Calculated properties

When K₃Nb₃O₆(BO₃)₂ [P31m, #157] is calculated with r²SCAN, the K0 is 125 GPa.
When MnCr2O5 [Cc] is calculated with r2SCAN+U, the calculated VBM–CBM gap is 0.47 eV.
We ran optB86b-vdW on Pt₂Te₃ [R-3, #148] and found that its magnetic moment is 0.00 μ_B/atom.
When Mn₂FeO₃ [C2/m, #12] is calculated with r2SCAN+U, the max. atomic moment is 4.24 μ_B.
We ran HSE on YbLu₂F₈ [Cm, #8] and found that its calculated VBM–CBM gap is 3.24 eV.
When CaSnO3 (R-3) is measured, the volume is 13.29 Å³/atom (diffraction). We ran r2SCAN+U on calcium stannate [R-3, #148] and found that its atomic volume is 13.4 Å³/atom.
When ZnBe₂WN₄ [P-42m, #111] is calculated with r²SCAN, the calculated VBM–CBM gap is 2.81 eV.
We ran r²SCAN on KNaO [C2/m, #12] and found that its formation energy per atom is -1.21 eV/atom.
When hexagonal Cs₂AgCrCl₆ is calculated with GGA-PBE, the atomic volume is 29.2 Å³/atom.
When FeGeP2 [I-42d] (transition: Néel) is calculated with PBE force theorem, Monte Carlo, the Néel temperature from the magnetic force theorem is 678 K.
When Li₇Rh₂Ga [Imma, #74] is calculated with r²SCAN, the calculated VBM–CBM gap is 0.00 eV.
We ran GW (G₀W₀@r2SCAN) on Cd3SeO6 [R3] (start: r²SCAN) and found that its calculated VBM–CBM gap is 2.02 eV.